Calculated properties

Rb4SnO4 [P-1], +1% uniaxial strain along [100]
functional: WC
volume: 22.2 Å³ per atom
experiment: unstrained Rb4SnO4 (P-1): volume = 22.45 Å³/atom (293 K, diffraction)

Ba3O9SrTa2 [P-3m1], +0.8% isotropic strain within the (11-20) plane
functional: DFT-PBEsol
volume: 15.5 Å³ per atom
experiment: unstrained Ba3O9SrTa2 (P63/mmc): volume = 16.34 Å³/atom (diffraction)